Computed values

With GFN1-xTB (tight binding), we obtain for W6Ag (Fmmm) ((100) biaxial strain, ε = -0.8%) a ΔE vs. the undeformed cell of 1.583 meV atom⁻¹ and a mean in-plane stress (negative in compression) of -1.956 GPa.
Calculations on Ge2SSe (R-3m) with rev-vdW-DF2 yield a V/N of 21.1 Å³/atom.
Calculations on trigonal Te (P3121) with PBE+D3 yield a compression modulus of 33 GPa. As measured, it has a bulk modulus of 22 GPa (trigonal).
Calculations on zinc-blende CdTe (F-43m) (+1% biaxial strain in the (111) plane) with PBE yield a V/N of 36.7 Å³/atom. Measurements on unstrained CdTe (F-43m) find a volume of 34.01 Å³/atom (diffraction).
Calculations on Zn4Se2STe (Pm) (-1.5% biaxial strain in the (010) plane) with PBEsol yield a computed direct gap Eg,dir of 0.872 eV.
With MEAM (force field), we obtain for Fe4Co (Fmmm) (-2% uniaxial strain along [010]) a V/N of 11.5 Å³/atom.
Calculations on SnSSe (P3m1) with HSE03 yield a computed direct gap Eg,dir of 1.400 eV.
With SevenNet-0 (machine-learned potential), we obtain for InGa3AlP5 (Imm2) a θD from elastic constants of 329.3 K.
With PBE, we obtain for GaAl3N4 (Pm) (-3% [100] uniaxial strain) an a of 4.930 Å, a unit-cell edge length b of 3.170 Å, a c-axis length of 5.488 Å, a D_calc of 4.002 g/cm^3, a mean nearest-neighbor separation of 1.898 Å and a shortest Al–neighbor distance in the first coordination shell of 1.883 Å.
With optB88-vdW, we obtain for Al3B5N8 (C2) a conduction-band effective mass of 0.98 m0.
Calculations on FeCo9 (Amm2) with PBE yield an electronic DOS in a window of about ±0.2 eV centered on the Fermi energy of 0.936 states/eV per atom, a spin polarization near the Fermi level of -65.83 % and a maximum atom-resolved spin moment of 2.503 Bohr magnetons.
With PBE+U, we obtain for NaV2O4 (Pmmn) a V/N of 12.7 Å³/atom. Measurements on NaV2O4 (C2/c) find a volume of 11.58 Å³/atom (293 K, diffraction).
Calculations on CdHgSe2 (P-4m2) (on the lattice of CdHgS2) with PBEsol (remark: without LO-TO splitting) yield a highest Γ-point phonon frequency of 229 cm⁻¹.
With MEAM (force field), we obtain for MnFe7 (Cmmm) (-0.5% biaxial strain in the (010) plane) a ΔE vs. the undeformed cell of 0.611 meV atom⁻¹ and a mean in-plane stress (negative in compression) of -1.675 GPa.
Calculations on PbGeSi10 (Cm) with PBEsol yield a V/N of 21.5 Å³/atom.
With r²SCAN, we obtain for face-centered cubic platinum a compression modulus of 274 GPa. When Pt (Fm-3m) is measured, the bulk modulus is 278.3 GPa (fcc).
With MACE-MPA-0 (machine-learned potential), we obtain for HfWZr2S8 (C2/m) a minimum optical phonon frequency ω_min at the Γ point (imaginary modes negative) of -29.66 cm⁻¹.
Calculations on Y2ScAlO6 (P-6m2) with MACE-MPA-0 (machine-learned potential) yield a V/N of 13.0 Å³/atom.
Calculations on Mo2Ga5 (P4/mbm) with PBEsol yield an electronic DOS in a window of about ±0.4 eV centered on the Fermi energy of 0.471 states/eV per atom.
With SCAN, we obtain for Ga3AgSn (R3m) an electronic DOS in a window of about ±0.2 eV centered on the Fermi energy of 0.336 states/eV per atom.
Calculations on Sn2GeSiS8 (Cmm2) with SCAN (remark: doubtful: it includes the strain energy of another functional's geometry) yield an E_form of -0.22 eV atom⁻¹.
With AM05, we obtain for WZrRuN3 (P-6) (remark: doubtful: it includes the strain energy of another functional's geometry) an E_form of -0.25 eV atom⁻¹.
Calculations on LiCH3S3 (Pna2_1) with PBE+D3 (remark: doubtful: it includes the strain energy of another functional's geometry) yield an E_form of -0.28 eV atom⁻¹.
Calculations on K2SiO3 (C2/c) (on the lattice of K2CO3) with PBE yield a computed direct gap Eg,dir of 2.877 eV.
With GW (G₀W₀@PBE), we obtain for Al3As2Sb (P3m1) (-0.75% [0001] uniaxial strain) a computed energy gap of 1.30 eV.
Calculations on Pb2Sn4SSe5 (Cm) (-0.5% [001] uniaxial strain) with PBE yield a V/N of 28.2 Å³/atom.
With r²SCAN, we obtain for Ag6Mn2O7 (P2/c) a net magnetization of 0.40 Bohr magnetons per atom.
Calculations on Mg3ZnSi4As8 (P1) with PBE+D3(BJ) yield a computed direct gap Eg,dir of 1.119 eV.
With r²SCAN, we obtain for Cu2Zn3O5 (Imm2) a D_calc of 5.742 g/cm^3, a mean nearest-neighbor separation of 1.952 Å, an a of 3.216 Å, a unit-cell edge length b of 16.03 Å, a c-axis length of 4.523 Å and a Cu-site bond length averaged over the 4 nearest neighbours of 1.956 Å.
Calculations on K5AgSe3 (P-62m) (+1.5% (0001) biaxial strain, out-of-plane dimension fixed) with PBEsol yield a minimum optical phonon frequency ω_min at the Γ point (imaginary modes negative) of 35.01 cm⁻¹.
With vdW-DF, we obtain for TaMo3S8 (Imm2) a V/N of 20.2 Å³/atom.
Calculations on ZrRu3C (Pm-3m) (at 6 GPa) with PET-OMat-S (machine-learned potential) yield a V/N of 13.4 Å³/atom.